Simulation summary

Task: estimate the r²SCAN result for TiFeCoNi in Pmm2 (remark: doubtful: it includes the strain energy of another functional's geometry).
Answer: heat of formation -0.18 eV/atom

Q: What does GGA-PBE give for trigonal La1 O3 Ti1 in P3̄m1, No. 164 (at 5 GPa)?
A: The V/N is 12.9 Å³/atom.
Experimentally, La1 O3 Ti1 (Pm-3m) at ambient pressure has a volume of 12.05 Å³/atom (diffraction).

Task: estimate the GGA-PBEsol result for a sheet of Zr2S3Se (on the lattice of Sn2S3Se).
Answer: CBM depth below vacuum 5.32 eV

Q: What does LDA give for hexagonal Br1 Mg2 P1 in P6̄m2, No. 187?
A: The calculated bandgap is 0.71 eV.

Task: estimate the GGA-PBE result for tetragonal WSi₂ in I4/mmm, No. 139.
Answer: shear modulus (VRH average) 189.3 GPa, isotropic Young's modulus in the Voigt–Reuss–Hill (VRH) scheme 440.9 GPa and ΔE (vs. P6222 phase) -67.85 meV per atom
In experiments on it, the shear modulus is 204 GPa and the Young's modulus is 468 GPa.

Q: What does PBEsol+D3 give for zinc-blende GaSb in F4̄3m, No. 216?
A: The V/N is 28.1 Å³/atom.

Task: estimate the PBE+U result for hexagonal Ba3 Cr2 O9 Sn1 in P6₃mc, No. 186.
Answer: magnetic moment per atom 0.27 μB per atom

Q: What does PBE+U give for Na3Gd3WSi4 in P3m1?
A: The length of lattice vector a is 9.819 Å and the lattice parameter c is 6.119 Å.

Task: estimate the PET-OMAD-S (machine-learned potential) result for monoclinic ordered Zr₀.₂₅Ti₀.₇₅Si in Pm, No. 6.
Answer: heat of formation -0.88 eV/atom

Task: estimate the BLYP result for Cu3Au-type SnPd₃.
Answer: shear modulus (VRH average) 37.84 GPa, isotropic Young's modulus in the Voigt–Reuss–Hill (VRH) scheme 101.9 GPa, C11 153.3 GPa, C12 89.29 GPa, C44 42.31 GPa and ν (Hill average) 0.346

Q: What does LDA give for tetragonal O6 Ru1 Sr2 Zr1 in I4/m, No. 87 (+2% biaxial strain in the (001) plane, other dimensions held)?
A: The electronic density of states near the Fermi level (within about 0.2 eV) is 0.319 states/eV per atom, the spin polarization P close to the Fermi level is -67.74 % and the largest on-site spin moment is 1.389 μ_B.

Q: What does PET-OMat-S (machine-learned potential) give for trigonal Al2 As1 Ga6 P7 in P3m1, No. 156 (+1.5% biaxial strain in the (0001) plane)?
A: The elastic strain energy is 5.269 meV per atom and the average in-plane normal stress (+ tensile, − compressive) is 2.547 GPa.

Q: What does GGA-PBE give for Cr4OS3Cl4 in Pmm2 (remark: doubtful: it includes the strain energy of another functional's geometry)?
A: The heat of formation is -1.11 eV/atom.

Task: estimate the r²SCAN result for trigonal ordered Cd₀.₅Hg₀.₅S in P3m1, No. 156 (+2% uniaxial strain along [0001]).
Answer: calculated bandgap 0.41 eV

Task: estimate the HSE06 result for monoclinic Al1 In1 N4 Sc2 in P2/m, No. 10.
Answer: calculated smallest direct gap 2.731 eV

Task: estimate the HSE06@PBE result for a sheet of GaSe.
Answer: CBM depth below vacuum 3.30 eV